DFT results

InGaAl2N4 (I-42m) was studied in DFT (PBEsol) (remark: without LO-TO splitting), where its maximum zone-center phonon frequency (no LO-TO splitting) equals 659 cm⁻¹.
Zn$_{2}$CuAl (P6$_{3}$/mmc, hexagonal) was studied in HLE17, where its N(E) within ~0.2 eV of E$_{F}$ equals 0.304 states/eV per atom.
LaSr4 (R-3m) was studied in DFT (PBEsol), where its incompressibility equals 16 GPa.
wurtzite gallium phosphide (P6$_{3}$mc, hexagonal) (under 1 GPa) was studied in evGW0@PBEsol, where its computed minimum direct band gap equals 2.305 eV. Measurements on GaP (P63mc) find a band gap of 2.19 eV (nanostructure, film, 10 K, photoluminescence excitation).
Within DFT (PBEsol), GaPtLa$_{2}$ (Amm2, orthorhombic) is found to have a N(E) within ~0.2 eV of E$_{F}$ of 1.081 states/eV per atom, a Fermi-surface average of v$_{F}$ of 2.468 10⁵ m/s, a shear modulus (VRH average) of 11.43 GPa, a Young's modulus (Voigt–Reuss–Hill average) of 32.54 GPa, an isotropically averaged Drude plasma energy of 2.965 eV and a mean ρ$_{0}$ × λ over crystal directions of 15.18 10⁻¹⁶ Ω m².
Within HSE12, PbSnGe$_{2}$ (Pmc2$_{1}$, orthorhombic) is found to have an average volume per atom of 29.9 Å3/atom.
Within DFT (PBEsol), NbAg$_{3}$O$_{4}$ (Imm2, orthorhombic) is found to have an average volume per atom of 16.8 Å3/atom.
Within r²SCAN+SOC, manganese(III) fluoride (Pm$\bar{3}$m, cubic) is found to have a magnetic moment of 1.00 μ_B/atom.
AlZnLiSc (F$\bar{4}$3m, cubic) was studied in r2SCAN meta-GGA (remark: without LO-TO splitting), where its maximum zone-center phonon frequency (no LO-TO splitting) equals 410 cm⁻¹.
CaSrI$_{2}$Br$_{2}$ (P$\bar{1}$, triclinic) was studied in r2SCAN meta-GGA, where its density ρ equals 4.109 g/cm^3, its mean NN distance equals 3.090 Å, its lattice parameter along the a axis equals 7.678 Å, its lattice parameter b equals 7.681 Å, its cell parameter along the c axis equals 8.214 Å and its average of the 3 shortest interatomic distances from the I site equals 3.238 Å.
Within r²SCAN+SOC, InCuTi (P6$_{3}$/mmc, hexagonal) is found to have an average volume per atom of 16.5 Å3/atom.
CaBa (Cmmm, orthorhombic) (in the BaSr lattice) was studied in WC, where its N(E) within ~0.2 eV of E$_{F}$ equals 1.020 states/eV per atom, its Fermi-surface average of v$_{F}$ equals 3.128 10⁵ m/s, its isotropically averaged Drude plasma energy equals 2.483 eV and its mean ρ$_{0}$ × λ over crystal directions equals 31.26 10⁻¹⁶ Ω m².